- YAl (space group Pm-3m): r2SCAN volume 23.4 Å³/atom
- rhombohedral CdSnAsSb (space group R3m, no. 160), under uniaxial strain of +3% in the [0001] direction: HSE12 energy relative to the unstrained cell 5.694 meV/atom, uniaxial stress, positive in tension 1.846 GPa
- tetragonal In2GaAsSb2 (space group I-4m2, no. 119): PBEsol shear modulus (Hill average) 25.13 GPa, Young's modulus (Hill average) 64.44 GPa, elastic constant C11 86.94 GPa, elastic constant C12 22.69 GPa, elastic constant C13 37.82 GPa, elastic constant C33 72.89 GPa
- monoclinic ordered Rb2Te0.5Se0.5S2 (space group Cm, no. 8): PBEsol volume 30.2 Å³/atom
- trigonal ordered ZnS0.8Te0.2 (space group P3m1, no. 156), under uniaxial strain of -2% in the [1-100] direction: HSE06 mean transverse strain 0.563 %
- orthorhombic Hf2Sn (space group Cmmm, no. 65), biaxial ε∥ = +1%, (100) plane: PET-OMat-S (machine-learned potential) lowest optical phonon at the zone centre (negative if imaginary) 84.21 cm⁻¹
- lithium niobite (LiNbO2): PET-OMat-S+D3(BJ) (machine-learned potential) volume 9.5 Å³/atom; vs experiment: volume 9.66 Å³/atom (diffraction)
- tetragonal ordered Cs0.5Rb0.5CaP (space group P4mm, no. 99): r2SCAN lattice constant a 5.073 Å, lattice constant c 7.944 Å, density 2.928 g/cm³, mean distance to the nearest neighbour 3.119 Å
- rhombohedral ordered PbS0.4Se0.4Te0.2 (space group R3m, no. 160), +2% [0001] uniaxial strain, lateral dimensions fixed: HSE06 lowest optical phonon at the zone centre (negative if imaginary) 19.69 cm⁻¹
- monoclinic palladium selenate (space group C2/c, no. 15), under uniaxial strain of +1.2% in the [100] direction: SevenNet-l3i5 (machine-learned potential) volume 17.0 Å³/atom
- monoclinic KYSe2 (space group C2/m, no. 12): vdW-DF2 volume 31.3 Å³/atom
- MgCd4SSe4 (space group Imm2): r²SCAN+D4 theoretical smallest direct gap 1.390 eV
- cubic WMn2Ga (space group Fm-3m, no. 225): OFR2 volume 12.4 Å³/atom
- TiSiO4 (space group F-43m), +3% biaxial strain in the (001) plane, other dimensions held: WC theoretical smallest direct gap 3.915 eV
- orthorhombic CaYGaSi (space group Amm2, no. 38): PET-MAD-S 1.6 (machine-learned potential) lowest optical phonon at the zone centre (negative if imaginary) 109.8 cm⁻¹
- cubic PbZn3Se4 (space group P-43m, no. 215): HSE06 density 5.535 g/cm³, mean distance to the nearest neighbour 2.563 Å, lattice constant a 5.998 Å, mean distance from the Se site to its 3 nearest neighbours 2.519 Å